vdW-DF predicts that ordered Ba0.8Ca0.2Te (R-3m, No. 166) has a reciprocal of the direction-averaged inverse hole effective mass of 0.450 m_e.
r2SCAN predicts that ordered Ba0.5Sr0.5Ni3 (R-3m, No. 166) (at 6 GPa) has a volume change of -6.666 %.
r2SCAN predicts that Mg4PbSiO8 (P3m1, No. 156) has a conduction-band effective mass of 0.49 m_e.
PBEsol gives MgInCl5 (Immm, No. 71) (remark: doubtful) a reciprocal of the direction-averaged inverse hole effective mass of 1.984 m_e.
r2SCAN gives rock-salt cadmium oxide (+2% biaxial strain in the (110) plane, other dimensions held) a density of electronic states g(E) within roughly 0.2 eV on either side of the Fermi level of 0.060 states/eV per atom, an energy relative to the unstrained structure of 10.27 meV per atom and a half-trace of the in-plane stress tensor (compression negative) of 6.021 GPa.
r2SCAN gives Mg4GaPb (Fd-3m) a volumetric mass density of 4.247 g cm⁻³, an avg. NN distance rNN of 2.814 Å and a lattice constant a of 13.28 Å.
r2SCAN gives Ta4RhAl (I422, No. 97) a formation energy of -0.24 eV per atom.
r2SCAN predicts that RuN4 (P-1, No. 2) (remark: doubtful) has a formation energy of 0.59 eV per atom.
HSE06 predicts that Ti2Nb2WRu3 (P4/mmm, No. 123) (remark: doubtful: it includes the strain energy of another functional's geometry) has an E_rel (reference: P4mm ordering, 17% unlike pairs) of 88.78 meV per atom.
PBEsol gives Co6Al5Ga3 (Pm) (Pm order with 50% unlike pairs) a volume of 12.6 A^3/atom.
TASK predicts that BaLaFeSnO6 (Pc) (spins alternating (001) planes) has a magnetization M of 0.00 μ_B/atom.
PBEsol gives YGaH4F2 (I4/mmm, No. 139) (remark: doubtful) a conduction-band effective mass of 0.89 m_e.
r2SCAN+D3(BJ) gives silicon tetrafluoride (C2/c, No. 15) (remark: doubtful: two programs disagree under rVV10) a volume of 13.6 A^3/atom. Experiment gives SiF4 (I-43m) a volume of 15.83 Å³/atom (diffraction).
r2SCAN gives Ti2Co (I4/mmm) (-1.2% uniaxial strain along [110]) a density of electronic states g(E) within roughly 0.2 eV on either side of the Fermi level of 0.772 states/eV per atom, an average band velocity magnitude at EF of 3.343 10⁵ m/s, an electron spin polarization in an energy window around EF of 2.74 %, a largest on-site spin moment of 1.227 μB, an energy relative to the unstrained structure of 1.311 meV per atom and a uniaxial tensile stress (negative in compression) of -1.949 GPa.
HSE06 predicts that RbAg2TlSe2 (C2/m, No. 12) has a volumetric mass density of 6.403 g cm⁻³, an avg. NN distance rNN of 2.914 Å, a lattice constant a of 15.79 Å, a b lattice parameter of 9.089 Å, a cell length c of 9.595 Å and a ∠(a, c) of the conventional cell of 90.00 °.
PET-OMat-S (machine-learned potential) predicts that Mg2PbHg4Se7 (R3m, No. 160) (at 1 GPa) has a volume of 30.2 A^3/atom.
r2SCAN predicts that Pt3Se (Cmcm, No. 63) has a formation energy of 0.10 eV per atom.
PBEsol predicts that Ti2FeIr2CuGa2 (P-4m2, No. 115) (P-4m2 order with 67% unlike pairs) has a lattice constant a of 4.299 Å, a cell length c of 5.871 Å, a volumetric mass density of 11.31 g cm⁻³ and an avg. NN distance rNN of 2.592 Å.
HSE06 gives CoPt5 (Amm2, No. 38) a density of electronic states g(E) within roughly 0.2 eV on either side of the Fermi level of 0.608 states/eV per atom, an electron spin polarization in an energy window around EF of -18.90 % and a largest on-site spin moment of 2.482 μB.
r2SCAN+rVV10 gives TaWCo3Cu (R3m, No. 160) a formation energy of 0.03 eV per atom.
LDA gives MgPb2S2Se (I4mm, No. 107) a reciprocal of the direction-averaged inverse hole effective mass of 0.325 m_e.
rVV10 gives carbon disulfide (P42/mnm, No. 136) (at 1.5 GPa) (remark: without LO-TO splitting) a maximum zone-center phonon frequency (no LO-TO splitting) of 1479 cm^-1. When CS2 (Cmce) at ambient pressure is measured, the highest zone-centre phonon is 1530 cm⁻¹ (ATR infrared).
rVV10 predicts that HfVS3Se (Pm, No. 6) has a formation energy of -1.18 eV per atom.
PBEsol gives CoGaGe (P4/nmm, No. 129) (+1.2% biaxial strain in the (001) plane) an energy relative to the unstrained structure of 2.800 meV per atom and a half-trace of the in-plane stress tensor (compression negative) of 2.824 GPa.
PET-MAD-S 1.6 (machine-learned potential) predicts that Pb4ZnS5 (R-3m, No. 166) has a c11 of 59.12 GPa, a c12 of 74.50 GPa, a c13 of 49.74 GPa, a c33 of 98.92 GPa and a c44 of 27.81 GPa.
PBEsol+U gives Li3UO4 (Pmmm, No. 47) a largest on-site spin moment of 0.834 μB.
r2SCAN predicts that Pt3AuSn8 (R-3, No. 148) has a volume of 23.9 A^3/atom.
PET-OMat-S (machine-learned potential) gives YCoF5 (C2/c, No. 15) a wavenumber of the lowest-lying optical phonon at the Brillouin zone centre (negative if imaginary) of 44.76 cm^-1.
r2SCAN gives HfAlPd6 (P4/mmm, No. 123) a computed bandgap of 0.00 eV.
HSE06 gives Cr3Co (Pm-3n, No. 223) (-1.6% uniaxial strain along [001]) a density of electronic states g(E) within roughly 0.2 eV on either side of the Fermi level of 0.406 states/eV per atom, an electron spin polarization in an energy window around EF of 43.10 % and a largest on-site spin moment of 1.905 μB.
PET-OMat-S (machine-learned potential) predicts that Mg4LaAl3 (P4/mmm, No. 123) (on the lattice of Mg4LaGa3) has a c44 of 39.14 GPa, an isotropic Poisson ratio (VRH) of 0.263, a polycrystalline longitudinal sound velocity of 6.036 km/s, a transverse elastic wave velocity in the polycrystal of 3.424 km/s and a θD from elastic constants of 399.4 K.
GLLB-SC gives ZnAlInS2Te2 (C2, No. 5) a computed bandgap of 1.84 eV.